## Sc2ZnGeN4 in I-4, +2.4% biaxial strain in the (110) plane
DFT-PBEsol results
static dielectric constant κ: 13

## Zr2VC3 in I4/mmm
DFT (LDA) results
average DOS within approximately ±0.2 eV of the Fermi level: 0.390 states/eV per atom

## epsilon-Au<sub>3</sub>In
DFT (r2SCAN) results
atomic volume: 18 Å³/atom
experimental value: volume 17.98 Å³/atom (diffraction)

## BaAgAuF6 in C2, +4.5% shear strain between [001] and [010]
DFT (r2SCAN) results
⟨d<sub>NN</sub>⟩: 2.092 angstrom
smallest first-neighbour distance of silver: 2.146 angstrom
longest Ag–neighbour distance in the first coordination sphere: 2.405 angstrom

## Ba<sub>2</sub>O<sub>6</sub>SbSn in Fm-3m
MACE-MPA-0 (machine-learned potential) results
atomic volume: 15 Å³/atom

## Co<sub>5</sub>GaMoRh in Pmmm
DFT (r2SCAN) results
remark: doubtful: the reference from which the result counts may be unsound
E<sub>f</sub>: 0.0 eV per atom

## Bi<sub>2</sub>La<sub>2</sub>O<sub>4</sub>SSe in Pm
DFT (r2SCAN) results
highest Gamma-point phonon wavenumber of the calculated cell: 440.9 1/cm
enthalpy of mixing ΔH<sub>mix</sub> from the P21/m end members LaBiO<sub>2</sub>Se and LaBiO<sub>2</sub>S: 2.863 meV atom⁻¹

## tetragonal CHN, external pressure of 1.5 GPa
PET-OMAD-S+D3(BJ) (machine-learned potential) results
atomic volume: 11 Å³/atom